Calculated properties

Within r2SCAN+rVV10, corrected for spin-orbit coupling, antifluorite sodium telluride is found to have an enthalpy of formation of -1.10 eV atom⁻¹. Experiment gives it a formation enthalpy of -343.2 kJ/mol, or -1.186 eV/atom.
monoclinic germanium phosphide [C2/m, monoclinic] was studied in vdW-DF-cx, where its enthalpy of formation equals -0.02 eV atom⁻¹. Experimentally, it has a formation enthalpy of -25.12 kJ/mol (298 K, dissociation pressure).
Within AM05, SrMn₂As₂ [P3̄m1, trigonal] is found to have an enthalpy of formation of -0.48 eV atom⁻¹.
Cs2SnI6 [Fm-3m] was studied in SCAN, where its enthalpy of formation equals -1.02 eV atom⁻¹.
double perovskite Ca₂AlTaO₆ was studied in B3LYP, where its enthalpy of formation equals -3.37 eV atom⁻¹.
Within SCAN, NaBa₂Cu₃S₅ [C2/m, monoclinic] is found to have an enthalpy of formation of -1.19 eV atom⁻¹.
vacancy-ordered double perovskite Cs2SnBr6 [Fm-3m] was studied in r2SCAN+D4, where its enthalpy of formation equals -1.45 eV atom⁻¹.
Within r2SCAN0, table salt is found to have an enthalpy of formation of -2.13 eV atom⁻¹. Experimentally, it has a formation enthalpy of -414 kJ/mol (298 K).
Heusler Co₂MnSn was studied in rev-vdW-DF2, where its enthalpy of formation equals -0.09 eV atom⁻¹. When Co2MnSn (Fm-3m) is measured, the formation enthalpy is -62.5 kJ/mol (give or take 0.029, at 298 K, by direct synthesis calorimetry).
chalcocyanite (copper sulphate) was studied in DFT (PBE), where its enthalpy of formation equals -1.03 eV atom⁻¹. Experiment gives it a formation enthalpy of -184.36 kcal/mol (chalcocyanite).
LaCOB [Cm, monoclinic] was studied in BEEF-vdW, where its enthalpy of formation equals -3.04 eV atom⁻¹.
Within vdW-DF3-opt2, Th3P4-type La₃Se₄ is found to have an enthalpy of formation of -2.08 eV atom⁻¹. Measurements on La3Se4 (I-43d) find a formation enthalpy of -1340 kJ/mol (298 K).
Within OFR2, Th₇Rh₃ [P6₃mc, hexagonal] is found to have an enthalpy of formation of -0.56 eV atom⁻¹. Measurements on it find a formation enthalpy of -757.3 kJ/mol (hexagonal, 298 K).
Within r2SCANh, cubic double perovskite barium magnesium tungstate is found to have an enthalpy of formation of -3.00 eV atom⁻¹.
Ba₂GdInTe₅ [Cmc2₁, orthorhombic] was studied in DFT (PBEsol), where its enthalpy of formation equals -1.31 eV atom⁻¹.
Within optB86b-vdW, AlN [F-43m] is found to have an enthalpy of formation of -1.56 eV atom⁻¹. When AlN (P63mc) is measured, the formation enthalpy is -76.1 kcal/mol (298 K, dissociation pressure).